Simulation summary

In experiments on ZrIr3 (Pm-3m), the volume is 15.29 Å³/atom (diffraction). We ran r2SCAN on Cu3Au-type ZrIr3 and found that its V/N is 15.5 A^3/atom.
We ran r²SCAN+rVV10 on KTlF2(1 0 -1) [P21/c] and found that its E_surf is 0.22 J m⁻².
We ran r2SCAN on Gd3Pd [Pnma] and found that its calculated energy gap is 0.00 eV.
We ran GW (G₀W₀@r²SCAN) on cubic perovskite strontium hafnium sulfide and found that its calculated energy gap is 1.79 eV.